Simulation summary

- NaS [P-1, No. 2]: r2SCAN meta-GGA (remark: without LO-TO splitting) maximum zone-center phonon frequency (no LO-TO splitting) 464 cm-1; vs lab value: NaS (P63/mmc): highest zone-centre phonon = 450 cm⁻¹ (powder, Raman)
- Ga3AlN2As2 [Fmm2]: DFT (PBEsol) computed bandgap 0.00 eV
- CuLiS [F-43m, No. 216]: RPA@r2SCAN heat of formation -0.94 eV per atom
- scheelite-type BaO4W [I41/a, No. 88], at a pressure of 6 GPa: DFT (PBEsol) low-frequency dielectric constant 9.4; vs lab value: BaO4W (I41/a) at ambient pressure: static permittivity = 8 (ceramic, microwave frequency)
- ReS3SeTi [P3m1, No. 156]: DFT (PBEsol) (remark: doubtful: it includes the strain energy of another functional's geometry) heat of formation -0.75 eV per atom
- MgO3P [R-3, No. 148]: r2SCAN+D4 volume per atom 9.3 Å^3/atom
- S5Sn3Te [P31m, No. 157]: HSE06 hybrid DFT computed bandgap 1.65 eV
- SrCa2S3 [P-3m1]: PET-OMAD-S (machine-learned potential) GH 36.98 GPa, aggregate Young's modulus Y (VRH) 91.07 GPa, C11 102.0 GPa, C12 29.69 GPa, C13 37.10 GPa, C33 97.09 GPa
- AlBCd4Ir4 [C2/m, No. 12], same cell size and shape as Ir4In4AlB: DFT (PBEsol) average DOS within approximately ±0.2 eV of the Fermi level 0.373 states/eV per atom
- Ge2Nb2TaZr [P4mm, No. 99]: HSE06 hybrid DFT volume per atom 17.7 Å^3/atom
- Al5Cu4Pt [P4/mmm, No. 123]: HSE06 hybrid DFT computed bandgap 0.00 eV
- In5AlP4As2 [P3m1]: PET-MAD-S 1.6 (machine-learned potential) GH 30.72 GPa, aggregate Young's modulus Y (VRH) 79.56 GPa, C11 108.4 GPa, C12 48.71 GPa, C13 34.30 GPa, C33 131.5 GPa
- HfTi3 [Cmcm, No. 63]: HSE12s average DOS within approximately ±0.2 eV of the Fermi level 0.614 states/eV per atom
- Te4TiZr [P2/m, No. 10]: rVV10 (remark: without LO-TO splitting) maximum zone-center phonon frequency (no LO-TO splitting) 230 cm-1
- Au4Co3 [I4/mmm, No. 139]: DFT (PBEsol) volume per atom 14.3 Å^3/atom
- CdCs2F6Zn [Fm-3m, No. 225]: GAM direction-averaged optical dielectric constant 2.537, n∞ (orientational average) 1.593, birefringence Δn (ne − no) 0.000
- CsLiO2Zn [P3m1, No. 156]: r2SCAN meta-GGA electron effective mass m* 0.34 m0
- CdTe2Zn [P3m1, No. 156]: r2SCAN meta-GGA average DOS within approximately ±0.2 eV of the Fermi level 0.055 states/eV per atom
- GaHfRhRu [F-43m, No. 216]: PET-OMat-S (machine-learned potential) volume per atom 15.4 Å^3/atom
- O2SeSrZr [P4mm, No. 99]: rSCAN electron effective mass m* 0.48 m0
- STa3Te [Cmcm, No. 63]: vdW-DF-cx average DOS within approximately ±0.4 eV of the Fermi level 0.585 states/eV per atom
- orthorhombic N2SiZn [Pna21, No. 33], -0.5% equibiaxial strain in (001): r2SCAN meta-GGA maximum first-shell bond length around zinc 2.044 angstrom, strain along the (001) plane normal 0.231 %
- CsNaS [P63/mmc]: DFT (PBEsol) computed lowest direct band-gap energy E_dir 2.141 eV
- Cd2SSe [P-4m2, No. 115], +4.5% equibiaxial strain in (110): HSE06 hybrid DFT computed lowest direct band-gap energy E_dir 1.496 eV